{"formula": "SnGeC2", "case": "freestanding sheet", "xc": "GGA-PBEsol", "EA [eV]": 3.04}
{"formula": "Ge3N4", "sg": "No. 220", "case": "Sb substituting for Ge, 1 of 12 replaced", "xc": "GGA-PBEsol", "remark": "doubtful", "ΔE_sub [eV]": 3.30}
{"formula": "rutile-type CaBr2", "xc": "HSE06", "theoretical band-gap energy [eV]": 5.60}
{"formula": "HgZn4Se3Te2", "sg": "R3m", "xc": "HSE03", "theoretical band-gap energy [eV]": 0.27}
{"formula": "HfTiS4", "sg": "Cmmm", "xc": "r²SCAN", "cell length a [angstrom]": 8.389, "lattice parameter b [angstrom]": 8.451, "c lattice constant [angstrom]": 3.571}
{"formula": "SrPd2Ge2", "sg": "No. 139", "xc": "r²SCAN", "cell length a [angstrom]": 4.397, "c lattice constant [angstrom]": 10.32, "mass density [g/cm3]": 7.422, "mean nearest-neighbour (NN) spacing [angstrom]": 2.696, "smallest interatomic separation [angstrom]": 2.524, "observed": "a = 4.397, c = 10.065 Å (ThCr2Si2-type body-centered tetragonal, X-ray powder diffraction)"}
{"formula": "Ge3Si", "sg": "No. 160", "case": "(11-20)-oriented surface, H-terminated 9.8 Å slab", "xc": "HSE06@PBE", "EA [eV]": 3.13}
{"formula": "Li4SrPb3N4", "sg": "I-42m", "xc": "PET-OMat-S (machine-learned potential)", "largest normal-mode wavenumber at the simulation cell's Brillouin-zone center [cm^-1]": 674.9}
{"formula": "cubic InN", "case": "neutral vacant N site, 32-atom cell, In-rich growth conditions", "xc": "r²SCAN", "remark": "doubtful: it includes the strain energy of another functional's geometry", "formation energy E_f [eV]": 1.52}
{"formula": "In2SeS", "sg": "No. 160", "case": "freestanding sheet, 1L", "xc": "LDA", "remark": "doubtful", "ionization potential [eV]": 6.33}
{"formula": "BeGeAs2", "sg": "No. 160", "case": "(11-20)-oriented surface, d_slab = 5.8 Å", "xc": "RPBE", "remark": "doubtful: it includes the strain energy of another functional's geometry", "γ_surf [J/m^2]": 0.60}
{"formula": "Sc4InN5", "sg": "No. 87", "xc": "r²SCAN", "cell length a [angstrom]": 7.187, "c lattice constant [angstrom]": 4.536}